| Crystal | Symmetry | Case | experiment | Theory | Remark | Highest phonon wavenumber at q = 0 (without LO–TO splitting) [1/cm] |
|---|---|---|---|---|---|---|
| BeHgZnTe3 | Imm2, orthorhombic | - | - | r2SCAN | without LO-TO splitting | 439 |
| Tl3RbS2 | P-4m2, tetragonal | at 0.5 GPa | - | PET-OMat-S (machine-learned potential) | without LO-TO splitting | 164 |
| MnGa2Se4 | I-4, tetragonal | -3.6% biaxial strain in the (001) plane | unstrained MnGa2Se4 (I-4): highest zone-centre phonon 255.3 cm⁻¹ (single crystal, 295 K, polarised Raman) | HSE06 | without LO-TO splitting | 261 |
| HfW2O8 | P-3m1, trigonal | +0.8% biaxial strain in the (0001) plane | - | HSE06+D3 | without LO-TO splitting | 1075 |
| Ga2N | P6_3mc, hexagonal | - | - | PET-OMAD-S (machine-learned potential) | without LO-TO splitting | 337 |
| Hf2ZrNbN4 | Pmmm, orthorhombic | - | - | MACE-MPA-0 (machine-learned potential) | without LO-TO splitting | 496 |
| InGa4Al3Sb8 | R3m, rhombohedral | - | - | PBEsol | without LO-TO splitting | 322 |
| TiTaNb2N4 | P4mm, tetragonal | - | - | PET-OMat-S (machine-learned potential) | without LO-TO splitting | 585 |